{"compound": "MgZnO2", "space_group": "P3m1", "system": "-0.75% biaxial strain in the (0001) plane", "method": "PBEsol", "lowest zone-center optical phonon frequency (negative if imaginary) [cm⁻¹]": 128.4, "orientationally averaged electronic relative permittivity ε_r,∞": 3.787, "directionally averaged long-wavelength refractive index": 1.946}
{"compound": "tetragonal TiPbO3", "space_group": "No. 99", "system": "+0.8% [001] uniaxial strain", "method": "PBE", "E_strained − E_unstrained [meV/atom]": -0.017, "stress along the uniaxial loading direction (positive for tension) [GPa]": 0.228}
{"compound": "Au2Ba", "space_group": "No. 191", "method": "PBEsol", "remark": "doubtful", "density of states within about 0.2 eV of the Fermi energy [states/eV per atom]": 0.315}
{"compound": "rock-salt HgS", "space_group": "No. 225", "method": "HSEsol", "calculated band-gap energy [eV]": 0.00, "experiment": "HgS (cinnabar (alpha), P3121): band gap = 2.1 eV (direct)"}
{"compound": "SnC2Si9", "space_group": "P3", "system": "+2% biaxial strain in the (0001) plane", "method": "PBE", "electron band mass [m_0]": 0.31}
{"compound": "BiI3", "space_group": "P-3", "system": "+3.6% biaxial strain in the (0001) plane, other dimensions held", "method": "HSE06@PBE", "calculated E_g (direct) [eV]": 3.064, "experiment": "unstrained BiI3 (R-3): smallest direct gap = 1.96 eV (single crystal, spectroscopic ellipsometry)"}
{"compound": "ordered Ge0.75Si0.25O2", "space_group": "No. 12", "system": "-2.4% [001] uniaxial strain", "method": "WC", "calculated band-gap energy [eV]": 2.45}
{"compound": "monoclinic ZrO2", "space_group": "P21/c", "system": "+1.5% uniaxial strain along [010]", "method": "rigid-ion Morse (force field)", "average volume per atom [A^3/atom]": 11.8, "experiment": "unstrained ZrO2 (P21/c): volume = 11.73 Å³/atom (298 K, diffraction)"}